[AM05] Fe3PtPd4Ni4 [Pmm2], +1.5% shear strain between [100] and [010]: average DOS within approximately ±0.4 eV of the Fermi level = 0.963 states/eV per atom, spin polarization near the Fermi level = -57.83 %, largest local magnetic moment (spin contribution) = 3.278 Bohr magnetons
[PBEsol] CoNiTe2 [P-3m1]: lowest optical phonon frequency at Γ (imaginary shown as negative) = 92.57 cm^-1
[GW (G0W0@PBE)] Ag2GaAlO4 (silver gallium aluminum oxide) [P-3m1, no. 164]: calculated lowest direct bandgap = 3.303 eV
[r²SCAN+D3(BJ)] CuAu-ordered InGaSb2 [P-4m2]: modulus of rigidity (Hill average) = 27.20 GPa, aggregate Young's modulus Y (VRH) = 68.90 GPa, energy per atom referenced to the P3m1 structure = -17.81 meV atom⁻¹, ν_H = 0.266, H_V (empirical estimate) = 4.107 GPa, polycrystalline P-wave velocity = 3.888 km s⁻¹
[PBE] ScNbH2 (scandium niobium hydride) [Pmmm, no. 47], +0.8% uniaxial strain along [100] (remark: without LO-TO splitting): maximum zone-center phonon frequency (no LO-TO splitting) = 1397 cm^-1
[Stillinger-Weber (force field)] HgZnSe2 (mercury zinc selenide) [P3m1, no. 156]: modulus of rigidity (Hill average) = 22.51 GPa, aggregate Young's modulus Y (VRH) = 59.90 GPa, elastic stiffness constant C11 = 100.4 GPa, elastic stiffness constant C12 = 47.17 GPa, elastic stiffness constant C13 = 38.56 GPa, elastic stiffness constant C33 = 84.51 GPa
[PBE] manganese monosulfide [P63/mmc, no. 194], at 5 GPa: average DOS within approximately ±0.2 eV of the Fermi level = 0.417 states/eV per atom, largest local magnetic moment (spin contribution) = 2.438 Bohr magnetons; vs measured: MnS (α, Fm-3m) at ambient pressure: ordered moment = 5 μB (for Mn, 4.2 K)
[HSE03] V3WO8 (vanadium tungsten oxide) [P1, no. 1], on the lattice of Hf3WO8: calculated band gap = 1.06 eV
[PET-MAD-S 1.6 (machine-learned potential)] NiSi2 [Fm-3m], +3% uniaxial strain along [001], other dimensions held: energy difference ΔE with respect to the unstrained lattice = 8.560 meV atom⁻¹, longitudinal stress in uniaxial tension (+) or compression (−) = 6.497 GPa
[LDA] Mn4Hg3Pd intermetallic [Im-3m, no. 229]: cell volume per atom = 15.4 Å³ per atom
[PBEsol] C3Si [P3m1, no. 156]: crystallographic density D_x = 3.305 g/cm^3, mean NN distance = 1.644 Å, a = 2.808 Å, cell length c = 4.718 Å, ⟨d⟩ from the C site to its 4 NNs = 1.714 Å
[PBEsol] Ni3Co3Al2 intermetallic [P-6m2, no. 187]: crystallographic density D_x = 7.662 g/cm^3, mean NN distance = 2.474 Å, a = 4.988 Å, cell length c = 4.091 Å, ⟨d⟩ from the Ni site to its 12 NNs = 2.497 Å
[PBEsol] BiScSeTe2, 2D form, +4.8% uniaxial strain along a shortest lattice vector: energy difference ΔE with respect to the unstrained lattice = 12.35 meV atom⁻¹, uniaxial stress (tension positive) = 2.829 N/m
[PBE] Cu3Bi2 intermetallic [P-3m1, no. 164]: cell volume per atom = 22.0 Å³ per atom
[PBE] Ti3HfCAs3 [R3m]: average DOS within approximately ±0.2 eV of the Fermi level = 0.548 states/eV per atom
[PBEsol] CaMg2AsBi [P3m1]: cell volume per atom = 26.1 Å³ per atom
[PBE] MgLa2O4 (magnesium lanthanum oxide) [I4/mmm, no. 139], -0.8% biaxial strain in the (001) plane (remark: doubtful): m_h* (harmonic average over directions) = 1.512 m0
[HSE03] Sn2Ge2SeTe3, 2D form, +1.6% biaxial strain in its plane (remark: doubtful): EA = 3.67 eV
[PBE] GaIn3As4 [R3m]: cell volume per atom = 28.1 Å³ per atom
[PBEsol] Y3Sc2GaN6 (yttrium scandium gallium nitride) [P3m1, no. 156] (remark: doubtful: the gap is so narrow that the bands may be inverted): m_e* = 0.24 m0
[AM05] rock-salt magnesium selenide: m_h* (harmonic average over directions) = 0.346 m0
[LDA] YHF [F-43m, no. 216], at 12 GPa: cell volume per atom = 11.2 Å³ per atom
[SevenNet-0 (machine-learned potential)] CoRuTa4 intermetallic [P4/mmm, no. 123]: modulus of rigidity (Hill average) = 14.81 GPa, aggregate Young's modulus Y (VRH) = 43.22 GPa, elastic stiffness constant C11 = 195.3 GPa, elastic stiffness constant C12 = 166.8 GPa, elastic stiffness constant C13 = 157.4 GPa, elastic stiffness constant C33 = 239.0 GPa
[PBE] Li3PS2Se2 [Fmm2], -1.5% uniaxial strain along [001]: maximum distance from P to its first-shell neighbors = 2.229 Å, average lateral strain = 0.314 %
[PBE+D3(BJ)] Hf2VS6 [C2/m], +3.6% biaxial strain in the (010) plane: a = 13.37 Å, unit-cell parameter b = 3.454 Å, cell length c = 8.556 Å, crystallographic density D_x = 5.235 g/cm^3, mean NN distance = 2.462 Å, minimum first-shell distance around V = 2.406 Å
[HSE06@PBE] HfPtS4 (hafnium platinum sulfide) [P2/m, no. 10], -1.5% biaxial strain in the (100) plane: calculated lowest direct bandgap = 1.800 eV
[PBEsol] Pt4Pd3NiSi8 (platinum palladium nickel silicide) [Pm, no. 6]: cell volume per atom = 14.4 Å³ per atom
[PBE] PZT 50/50 [P4mm, no. 99]: lowest optical phonon frequency at Γ (imaginary shown as negative) = 33.27 cm^-1, mean high-frequency relative permittivity = 6.239, directionally averaged long-wavelength refractive index = 2.498, n_e − n_o = -0.091; vs measured: PbZr0.5Ti0.5O3 (alloy, P4mm): refractive index = 2.54 (film, ellipsometry at 633 nm); PbZr0.5Ti0.5O3 (perovskite, P4mm): electronic permittivity = 5.64 (film, spectroscopic ellipsometry)
[PBEsol] InAlO3 (indium aluminum oxide) [Pm-3m, no. 221]: ν_H = 0.301, polycrystalline P-wave velocity = 7.049 km s⁻¹, transverse sound velocity v_t of the polycrystalline aggregate = 3.759 km s⁻¹, θ_D from elastic constants = 581.4 K
[LDA] 21R-silicon carbide [R3m, no. 160], +1.5% biaxial strain in the (11-20) plane, other dimensions held (remark: doubtful): energy difference ΔE with respect to the unstrained lattice = 8.214 meV atom⁻¹
[PET-OMAD-S (machine-learned potential)] Ti2HfCN2 [P3m1, no. 156]: ΔE_f = -1.64 eV per atom
[PBE] PbI2, sheet (remark: without LO-TO splitting): maximum zone-center phonon frequency (no LO-TO splitting) = 115 cm^-1